DFT results

rSCAN predicts that zinc-blende CdS (F-43m) (remark: without LO-TO splitting) has an ω_max(Γ) of 229 cm-1. In the lab, CdS (F-43m) shows a highest zone-centre phonon of 246 cm⁻¹ (film, 4.1 nm, 100 K, in situ resonant Raman).
DFT-PBEsol predicts that ZnCd2Te3 (Imm2) (under biaxial strain of -2% in the (010) plane) (remark: without LO-TO splitting) has an ω_max(Γ) of 182 cm-1.